When tetragonal W2Be2Si [I4/mmm] is calculated with r2SCAN meta-GGA, the calculated density is 10.84 g/cm³, the cohesive energy (E_coh) is 5.21 eV/atom and the density of states at the Fermi level is 0.376 per eV per atom.
We ran r²SCAN+U on RbNiPO4 [Pna21] and found that its calculated density is 3.83 g/cm³ and its ΔE vs. competing phases is 26 meV atom⁻¹.
When Ag2BiSbSe4 [Imma] is calculated with HSE06 hybrid DFT, the calculated bandgap is 0.66 eV.
When Th3PaO8 [Cmmm] is calculated with r2SCAN meta-GGA, the calculated bandgap is 0.61 eV.
As measured, AgAsS2 (R-3) has a volume of 21.44 Å³/atom (diffraction). We ran DFT (PBE) on monoclinic AgAsS2 [Cc] and found that its V/N is 23.6 Å^3/atom.
We ran r2SCAN meta-GGA on rhombohedral Hf2ZnAl3 [R-3m] and found that its bulk modulus K is 128 GPa.
When Y2CuInSe4 [Cmcm] is calculated with HSE06 hybrid DFT, the calculated minimum vertical gap between the valence and conduction bands is 1.53 eV.
When cubic TlAlO2 [Fd-3m] is calculated with r2SCAN meta-GGA, the magnetic moment per atom is 0.00 Bohr magnetons per atom.
We ran r2SCAN meta-GGA on hexagonal Yb2FeP2 [P63/mmc] and found that its maximum local magnetic moment is 2.61 μB, its saturation magnetization is 0.00 T, its magnitude of the spin polarization at the Fermi level is 0.0 % and its energetic preference for ferromagnetism over the lowest-lying alternative ordering is -45.5 meV per magnetic atom.
When monoclinic BeCrF5 [C2] is calculated with r²SCAN+U, the calculated minimum vertical gap between the valence and conduction bands is 4.04 eV.
We ran r²SCAN+rVV10 on RbIn2NbSe6 [P1] and found that its magnetic moment per atom is 0.00 Bohr magnetons per atom.
When Cs4TaS4I [Pmc21] is calculated with r2SCAN meta-GGA, the V/N is 46.1 Å^3/atom.
When monoclinic Be2H2S3O12 [C2] is calculated with DFT (PBE), the calculated density is 2.20 g/cm³, the ΔE vs. competing phases is 27 meV atom⁻¹ and the cohesive energy (E_coh) is 4.62 eV/atom.
We ran r2SCAN meta-GGA on rhombohedral NaV3O6(SO4)2 [R32] and found that its magnetic moment per atom is 0.00 Bohr magnetons per atom.
We ran r2SCAN meta-GGA on cubic HoNi4Cd [F-43m] (remark: 4f moments left out) and found that its magnetic moment per atom is 0.12 Bohr magnetons per atom.
We ran r2SCAN meta-GGA on monoclinic KPt4SbTe3 [C2/m] and found that its V/N is 28.9 Å^3/atom.